{"compound": "Sn2ZnS2Se", "space_group": "Cmc21", "method": "r2SCAN meta-GGA", "formation energy from the elements [eV per atom]": -0.51}
{"compound": "K4RuO4", "space_group": "C2/m", "method": "MACE-MPA-0 (machine-learned potential)", "bulk modulus B [GPa]": 31}
{"compound": "CdGePSb", "space_group": "Pc", "system": "P1 order with 50% unlike pairs", "method": "DFT (PBEsol)", "total energy with respect to the I212121-ordered phase [meV per atom]": 13.47}
{"compound": "CH4N2Se", "space_group": "P2_12_12", "method": "rVV10", "remark": "doubtful", "reciprocal of the direction-averaged inverse hole effective mass [m₀]": 1.208}
{"compound": "NbWCu2Al4", "space_group": "C222", "system": "P-4m2 order", "method": "r2SCAN+SOC", "remark": "doubtful: it includes the strain energy of another functional's geometry", "total energy with respect to the C2-ordered phase [meV per atom]": 6.401}
{"compound": "Co3Ge2S2", "space_group": "R-3m", "method": "BLYP", "formation energy from the elements [eV per atom]": -0.14}
{"compound": "FeRh4CuGa2", "space_group": "P4/mmm", "method": "r2SCAN meta-GGA", "formation energy from the elements [eV per atom]": -0.50}
{"compound": "LuAgO2", "space_group": "P6_3/mmc", "system": "+2.25% shear strain between [0001] and [1-100]", "method": "DFT (PBEsol)", "me* [m₀]": 0.50}
{"compound": "ilmenite-type MgGeO3", "observed": "volume 9.67 Å³/atom (diffraction)", "method": "r2SCAN+D3(BJ)", "volume [Å³ per atom]": 9.6}
{"compound": "In3Al2PSb4", "space_group": "C2", "method": "DFT (PBEsol)", "strong optical absorption onset E_onset at 10 μm⁻¹ [eV]": 1.567, "R(589 nm) [%]": 44.14, "refractive index n (λ = 589 nm)": 4.067, "k at 589 nm": 1.856, "refractive index n (λ = 193 nm)": 0.746, "k at 193 nm": 2.151}
{"compound": "HfTi3CrC5", "space_group": "R3m", "system": "-1.5% biaxial strain in the (0001) plane", "method": "r2SCAN meta-GGA", "volume [Å³ per atom]": 10.0}
{"compound": "CoZn", "space_group": "Pmmn", "method": "HISS", "remark": "doubtful: it relaxed to a cell whose proportions differ from the given one's by over 8%", "electronic DOS in a window of about ±0.2 eV centered on the Fermi energy [states/eV per atom]": 0.262, "spin polarization near EF [%]": -24.86, "maximum site-projected spin moment [μ_B]": 1.870}
{"compound": "CBrN", "space_group": "I4mm", "system": "at 4 GPa", "method": "PET-OMAD-S+D3(BJ) (machine-learned potential)", "volume [Å³ per atom]": 18.9}
{"compound": "Fe6Co3PdNi2", "space_group": "P4/mmm", "method": "DFT (PBEsol)", "lowest zone-center optical phonon frequency (negative if imaginary) [1/cm]": 59.48}
{"compound": "TaMnNiRh", "space_group": "I-4m2", "method": "PBEsol+DMFT", "largest long-lived d-shell local moment in the paramagnetic state [μ_B]": 2.560, "largest instantaneous d-electron local moment [μ_B]": 2.986}
{"compound": "Mg2AuInS4", "space_group": "I-42m", "method": "HSE06 hybrid DFT", "calculated bandgap energy [eV]": 2.20}